DFT results

DFT-HSE06 predicts that CdSO4 [Cmcm] has an ε_inf of 2.70, a real part of the refractive index of 1.64, a Δn of 0.012, a R (below Eg) of 0.059 and an optical polarizability of 6.82 Å³ per formula unit.
In experiments on ZnGeN2 (alloy, P63mc), the refractive index is 2.35 (film, at 632.8 nm, rutile prism coupling). DFT-HSE06 gives ZnGeN2 [P21/c] an ε_inf of 4.97, a real part of the refractive index of 2.23, a Δn of 0.040, a R (below Eg) of 0.145 and an optical polarizability of 6.50 Å³ per formula unit.
DFT-r2SCAN predicts that ZnAl2Se3S [P1] has an ε_inf of 5.41, an ionic permittivity of 2.71, a real part of the refractive index of 2.33, a Δn of 0.015, a R (below Eg) of 0.159 and an optical polarizability of 23.2 Å³ per formula unit.
DFT-r2SCAN gives KNd(SO4)2 [P-1] an ε_inf of 2.74, an ionic permittivity of 5.69, a real part of the refractive index of 1.66, a Δn of 0.079, a R (below Eg) of 0.061 and an optical polarizability of 13.9 Å³ per formula unit.
DFT-HSE06 gives ErMoO4Br [P-1] an ε_inf of 3.62, a real part of the refractive index of 1.90, a Δn of 0.085, a R (below Eg) of 0.097 and an optical polarizability of 13.5 Å³ per formula unit.
DFT-r2SCAN gives BaLaCuS3 [Pnma] an ε_inf of 6.64, an ionic permittivity of 9.47, a real part of the refractive index of 2.58, a Δn of 0.056, a R (below Eg) of 0.194 and an optical polarizability of 22.2 Å³ per formula unit.
When Bi2S3 (orthorhombic, Pnma) is measured, the electronic permittivity is 10.9. DFT-HSE06 predicts that Bi2S3 [R-3c] has an ε_inf of 11.4, a real part of the refractive index of 3.37, a Δn of 0.030, a R (below Eg) of 0.294 and an optical polarizability of 25.3 Å³ per formula unit.
DFT-HSE06 predicts that Cu6TaVTe8 [P-4m2] has an ε_inf of 8.60, a real part of the refractive index of 2.93, a Δn of 0.003, a R (below Eg) of 0.241 and an optical polarizability of 69.3 Å³ per formula unit.